Calculated properties

Experiment gives AlN (P63mc) a shear modulus of 137 GPa (ceramic, 298 K) and a Young's modulus of 300 GPa (technical ceramic, density 3.0 g/cm3). According to DFT (PBE), B1 AlN has an isotropic shear modulus μ (Hill approximation) of 224.8 GPa, an isotropic Young's modulus in the Voigt–Reuss–Hill (VRH) scheme of 520.0 GPa, a stiffness matrix element C11 of 433.2 GPa, a stiffness matrix element C12 of 161.8 GPa and a stiffness matrix element C44 of 315.2 GPa.

In experiments on SiC (6H, P63mc), the Young's modulus is 401 GPa (ceramic, sintered with 0.6 wt% B and 2 wt% C, 1.9% porosity, 96% 6H, flexure with strain gages). In experiments on SiC (phase not stated), the shear modulus is 192 GPa. According to GFN1-xTB (tight binding), SiC [R-3m] has an isotropic shear modulus μ (Hill approximation) of 124.9 GPa, an isotropic Young's modulus in the Voigt–Reuss–Hill (VRH) scheme of 309.2 GPa, a stiffness matrix element C11 of 381.9 GPa, a stiffness matrix element C12 of 105.6 GPa, a stiffness matrix element C13 of 84.92 GPa and a stiffness matrix element C33 of 459.8 GPa.

At the MACE-MPA-0 (machine-learned potential) level, the tin silicide SnSi3 [P-4m2, #115] (at the lattice parameters of GeSi3) shows an isotropic shear modulus μ (Hill approximation) of 21.69 GPa, an isotropic Young's modulus in the Voigt–Reuss–Hill (VRH) scheme of 61.57 GPa, a stiffness matrix element C11 of 165.3 GPa, a stiffness matrix element C12 of 95.95 GPa, a stiffness matrix element C13 of 118.2 GPa and a stiffness matrix element C33 of 151.0 GPa.

According to SevenNet-l3i5 (machine-learned potential), Mg3Zn4O7 [R3m] (R3m order with 29% unlike pairs) has an isotropic shear modulus μ (Hill approximation) of 42.12 GPa, an isotropic Young's modulus in the Voigt–Reuss–Hill (VRH) scheme of 113.5 GPa, a stiffness matrix element C11 of 200.5 GPa, a stiffness matrix element C12 of 95.17 GPa, a stiffness matrix element C13 of 77.93 GPa and a stiffness matrix element C33 of 214.8 GPa.

When unstrained InP (F-43m) is measured, the shear modulus is 34.3 GPa (isotropic average of measured elastic constants) and the Young's modulus is 89 GPa. According to DFT (PBEsol), InP [P63mc] (on the lattice of InAs) has an isotropic shear modulus μ (Hill approximation) of 29.59 GPa, an isotropic Young's modulus in the Voigt–Reuss–Hill (VRH) scheme of 70.27 GPa, a stiffness matrix element C11 of 80.84 GPa, a stiffness matrix element C12 of 20.60 GPa, a stiffness matrix element C13 of 10.83 GPa and a stiffness matrix element C33 of 90.79 GPa.

As measured, LiCl (Fm-3m) has a shear modulus of 19.23 GPa (NaCl structure, polycrystal, 298 K, Voigt-Reuss-Hill average of single-crystal constants, from single-crystal elastic constants), a Young's modulus of 47.97 GPa (NaCl structure, polycrystal, 298 K, Voigt-Reuss-Hill average of single-crystal constants, from single-crystal elastic constants), a C11 of 49.4 GPa (single crystal, 300 K), a C12 of 23.1 GPa (single crystal, 295 K) and a C44 of 24.6 GPa (rock-salt, single crystal, 298 K). According to PBE+D3(BJ), rock-salt LiCl has an isotropic shear modulus μ (Hill approximation) of 26.72 GPa, an isotropic Young's modulus in the Voigt–Reuss–Hill (VRH) scheme of 65.43 GPa, a stiffness matrix element C11 of 73.14 GPa, a stiffness matrix element C12 of 22.75 GPa and a stiffness matrix element C44 of 27.79 GPa.

At the DFT (PBEsol) level, the strontium vanadium arsenide SrVAs2 [I4/mmm, #139] shows an isotropic shear modulus μ (Hill approximation) of 39.64 GPa, an isotropic Young's modulus in the Voigt–Reuss–Hill (VRH) scheme of 101.0 GPa, a stiffness matrix element C11 of 114.8 GPa, a stiffness matrix element C12 of 66.42 GPa, a stiffness matrix element C13 of 47.14 GPa and a stiffness matrix element C33 of 120.8 GPa.

At the DFT (PBE) level, RuGe [Pm-3m] shows an isotropic shear modulus μ (Hill approximation) of 68.53 GPa, an isotropic Young's modulus in the Voigt–Reuss–Hill (VRH) scheme of 185.6 GPa, a stiffness matrix element C11 of 391.5 GPa, a stiffness matrix element C12 of 122.5 GPa, a stiffness matrix element C44 of 42.08 GPa and a VRH Poisson's ratio of 0.354.

According to PET-OMat-S (machine-learned potential), Zn2VAsO7 [C2/m, #12] (C2/m site ordering, fraction of unlike pairs = 100%) has an isotropic shear modulus μ (Hill approximation) of 30.44 GPa, an isotropic Young's modulus in the Voigt–Reuss–Hill (VRH) scheme of 83.63 GPa, a maximum phonon frequency at Γ (simulation cell) of 879.1 cm-1, a configurational energy (Cm ordering taken as zero) of 4.324 meV/atom, a VRH Poisson's ratio of 0.374 and a speed of sound (longitudinal, polycrystalline) of 5.827 km/s.

At the PET-OMat-S (machine-learned potential) level, Ti2RuCu [P4mm] shows an isotropic shear modulus μ (Hill approximation) of 60.90 GPa, an isotropic Young's modulus in the Voigt–Reuss–Hill (VRH) scheme of 161.2 GPa, a stiffness matrix element C11 of 203.7 GPa, a stiffness matrix element C12 of 135.5 GPa, a stiffness matrix element C13 of 119.6 GPa and a stiffness matrix element C33 of 209.4 GPa.

At the SevenNet-0 (machine-learned potential) level, AuAlS2 [P63/mmc] shows an isotropic shear modulus μ (Hill approximation) of 25.15 GPa, an isotropic Young's modulus in the Voigt–Reuss–Hill (VRH) scheme of 66.17 GPa, a stiffness matrix element C11 of 86.55 GPa, a stiffness matrix element C12 of 22.59 GPa, a stiffness matrix element C13 of 33.27 GPa and a stiffness matrix element C33 of 249.4 GPa.

At the MACE-MPA-0+D3(BJ) (machine-learned potential) level, BAl2As2Sb [Cm, #8] shows an isotropic shear modulus μ (Hill approximation) of 30.54 GPa and an isotropic Young's modulus in the Voigt–Reuss–Hill (VRH) scheme of 81.40 GPa.

According to PET-OMAD-S+D3(BJ) (machine-learned potential), GeSi5C6 [P3m1] has an isotropic shear modulus μ (Hill approximation) of 170.9 GPa, an isotropic Young's modulus in the Voigt–Reuss–Hill (VRH) scheme of 405.0 GPa, a stiffness matrix element C11 of 462.8 GPa, a stiffness matrix element C12 of 116.8 GPa, a stiffness matrix element C13 of 63.29 GPa and a stiffness matrix element C33 of 515.9 GPa.

According to MACE-MPA-0 (machine-learned potential), the platinum palladium nickel silicide Pt2PdNiSi4 [Pm, #6] has an isotropic shear modulus μ (Hill approximation) of 68.30 GPa and an isotropic Young's modulus in the Voigt–Reuss–Hill (VRH) scheme of 180.6 GPa.

According to EAM (force field), intermetallic Fe3CoPd4Ni4 [Pmm2, #25] has an isotropic shear modulus μ (Hill approximation) of 49.82 GPa, an isotropic Young's modulus in the Voigt–Reuss–Hill (VRH) scheme of 135.1 GPa, a VRH Poisson's ratio of 0.356, a speed of sound (longitudinal, polycrystalline) of 4.787 km/s, a polycrystalline transverse sound velocity of 2.264 km/s and an elastic-constant Debye temperature T_D of 325.7 K.

According to rigid-ion Morse (force field), the barium strontium zirconium oxide BaSrZr2O6 [P4/mmm, #123] has an isotropic shear modulus μ (Hill approximation) of 101.7 GPa, an isotropic Young's modulus in the Voigt–Reuss–Hill (VRH) scheme of 257.0 GPa, a stiffness matrix element C11 of 387.0 GPa, a stiffness matrix element C12 of 78.62 GPa, a stiffness matrix element C13 of 77.21 GPa and a stiffness matrix element C33 of 387.9 GPa.